DFT results

hybrid DFT (HSE06) gives Li2TiN2 (P-3m1) a bulk modulus in HSE06 of 139.8 GPa, a shear modulus in HSE06 of 129 GPa and a Young's modulus in HSE06 of 297 GPa.
HSE06+D3 gives stannite-type Cu2CdSiTe4 a bulk modulus in HSE06 of 60 GPa, a shear modulus in HSE06 of 24 GPa, a Young's modulus in HSE06 of 62 GPa, a mean sound speed of 2.214 km/s and a shear modulus of the softest plane and direction of 14.2 GPa.
hybrid DFT (HSE06) predicts that zinc-blende mercury selenide has a bulk modulus in HSE06 of 51 GPa, a shear modulus in HSE06 of 16 GPa and a Young's modulus in HSE06 of 44 GPa. When it is measured, the bulk modulus is 53.8 GPa and the shear modulus is 14.8 GPa (isotropic average of measured elastic constants).
hybrid DFT (HSE06) gives Mg2Ge3O8 (C2/m) a bulk modulus in HSE06 of 162 GPa, a shear modulus in HSE06 of 68 GPa and a Young's modulus in HSE06 of 179 GPa.
hybrid DFT (HSE06) predicts that LaGdO2 (R-3m) has a bulk modulus in HSE06 of 116 GPa, a shear modulus in HSE06 of 83 GPa and a Young's modulus in HSE06 of 201 GPa.
hybrid DFT (HSE06) gives calcium indate (Fd-3m) a bulk modulus in HSE06 of 137 GPa, a shear modulus in HSE06 of 44 GPa and a Young's modulus in HSE06 of 118 GPa.
hybrid DFT (HSE06) predicts that copper(II) hexafluorotitanate (P-1) (remark: relaxed again to a b axis 10% longer than its try's) has a bulk modulus in HSE06 of 15 GPa, a shear modulus in HSE06 of 21 GPa and a Young's modulus in HSE06 of 44 GPa.
hybrid DFT (HSE06) predicts that AgCuZnGeTe4 (I-4) has a bulk modulus in HSE06 of 47 GPa, a shear modulus in HSE06 of 21 GPa and a Young's modulus in HSE06 of 56 GPa.
hybrid DFT (HSE06) predicts that α-copper metavanadate (P-1) (remark: relaxed again to a volume 23% larger than its try's) has a bulk modulus in HSE06 of 42 GPa, a shear modulus in HSE06 of 31 GPa and a Young's modulus in HSE06 of 75 GPa.
hybrid DFT (HSE06) predicts that indium phosphide has a bulk modulus in HSE06 of 69 GPa, a shear modulus in HSE06 of 36 GPa and a Young's modulus in HSE06 of 92 GPa. Measurements on it find a bulk modulus of 72.5 GPa, a shear modulus of 36.5 GPa (zincblende, isotropic polycrystal average) and a Young's modulus of 86 GPa.
hybrid DFT (HSE06) predicts that Ni2HfSb (P63/mmc) has a bulk modulus in HSE06 of 165.4 GPa, a shear modulus in HSE06 of 73 GPa and a Young's modulus in HSE06 of 190 GPa.
hybrid DFT (HSE06) predicts that chalcopyrite silver aluminum telluride has a bulk modulus in HSE06 of 45.4 GPa, a shear modulus in HSE06 of 18 GPa and a Young's modulus in HSE06 of 48 GPa.
hybrid DFT (HSE06) gives Ag2CdGeTe4 (I-4) a bulk modulus in HSE06 of 40.3 GPa, a shear modulus in HSE06 of 15 GPa and a Young's modulus in HSE06 of 40 GPa.
HSE06+D3 gives Sb4Te2S (R-3m) (remark: relaxed again to a c axis 11% shorter than its try's) a bulk modulus in HSE06 of 54 GPa, a shear modulus in HSE06 of 28 GPa and a Young's modulus of 72.3 GPa.
hybrid DFT (HSE06) gives BiF3 (Pnma) (remark: relaxed again to a c axis 6% longer than its try's) a bulk modulus in HSE06 of 33 GPa, a shear modulus in HSE06 of 29 GPa and a Young's modulus in HSE06 of 68 GPa.
hybrid DFT (HSE06) predicts that Bi2O2(SO4) (C2/c) has a bulk modulus in HSE06 of 62.8 GPa, a shear modulus in HSE06 of 36 GPa and a Young's modulus in HSE06 of 91 GPa.